(10-11)-oriented hcp Y surface, 13.6 Å thin film
functional: GGA-PBEsol
density of states within about 0.2 eV of the Fermi energy: 2.136 states/eV per atom

ZrSeTe in P3m1, sheet, 1 layer
functional: PW91
remark: doubtful
work function Φ: 4.8 eV

(110)-oriented CsCl-type SiCo surface, 17.7 Å thin film
functional: GGA-PBEsol
remark: doubtful: it includes the strain energy of another functional's geometry
surface energy σ: 1.2 J/m^2

scheelite ZrGeO4
functional: rigid-ion Morse (force field)
cell volume per atom: 11 A^3/atom
expt.: volume 10.41 Å³/atom (diffraction)